Computed values

hcp La, biaxial ε_∥ = -2.25%, (101̄0) plane by PBEsol+SOC -> electronic density of states near the Fermi level (within about 0.2 eV) 1.823 states/eV per atom
MgAgSn [F4̄3m, No. 216] by LDA -> enthalpy of formation -0.2 eV/atom
3C-SiC, biaxial ε_∥ = +3%, (110) plane by revPBE+D3 -> V/N 11 Å³ per atom; vs lab value: unstrained SiC (F-43m): volume = 10.35 Å³/atom (diffraction)
sphalerite (ZnS), biaxial ε_∥ = -1%, (001) plane by GGA-PBE -> calculated direct band gap 2.019 eV; vs lab value: unstrained ZnS (β, F-43m): band gap = 3.6 eV (0 K)
α-Li₂O, biaxial ε_∥ = -1%, (001) plane by PET-OMAD-S (machine-learned potential) -> lattice thermal conductivity at 300 K, averaged over x, y and z 20.90 W/(m·K), basal-plane (⊥ c) lattice thermal conductivity at T = 300 K 20.54 W/(m·K), c-axis phonon thermal conductivity κ_ph at T = 300 K 21.62 W/(m·K), average lattice thermal conductivity of the isotopically pure crystal at 300 K 21.59 W/(m·K)
Sc3AlN4 [I4/mmm], +1% biaxial strain in the (001) plane by GGA-PBEsol -> S-wave velocity of the polycrystalline material 6.128 km s⁻¹, Debye temperature from elastic constants 913.7 K
TiAlN₂ [I4̄2d, No. 122] by r²SCAN -> electronic density of states near the Fermi level (within about 0.2 eV) 0.553 states/eV per atom
CsCl-type ScPt by GGA-PBE -> electronic density of states near the Fermi level (within about 0.2 eV) 0.589 states/eV per atom, Fermi-surface average of v_F 7.585 10⁵ m/s
rhombohedral BaTiO₃, uniaxial ε_[0001] = +3%, ε_⊥ = 0 by GW (G₀W₀@PBE) -> calculated direct band gap 4.477 eV; vs lab value: unstrained BaTiO3 (P4mm): smallest direct gap = 3.05 eV (298 K, optical absorption)
ScYN2 [R3m] by PET-OMAD-S (machine-learned potential) (remark: without LO-TO splitting) -> top zone-centre optical mode 588 cm^-1
antifluorite Na₂Te, under uniaxial strain of -1% in the [001] direction by HSE06@PBE -> calculated direct band gap 2.818 eV
Ti2HfCN2 [P3m1] by LDA (remark: doubtful: it includes the strain energy of another functional's geometry) -> enthalpy of formation -1.7 eV/atom
GaBNAs [P-6m2], +0.5% biaxial strain in the (0001) plane by PBE+D3(BJ) (remark: doubtful) -> (0001) out-of-plane strain 0.002 %
LaPd₂Ge₂ [I4/mmm, No. 139] by r²SCAN -> electronic density of states near the Fermi level (within about 0.2 eV) 0.505 states/eV per atom
AuBiIn [F4̄3m, No. 216] by GGA-PBEsol -> calculated energy band gap 0.0 eV
CsCl-type RuAl, +4.5% shear deformation between [110] and [001] by GGA-PBE -> electronic density of states near the Fermi level (within about 0.2 eV) 0.809 states/eV per atom, Fermi-surface average of v_F 5.414 10⁵ m/s, free-carrier plasma energy averaged over all directions 7.659 eV, bulk resistivity × MFP, directional mean 5.676 10⁻¹⁶ Ω m², E(ε) − E(0) 10.79 meV atom⁻¹, shear stress 5.687 GPa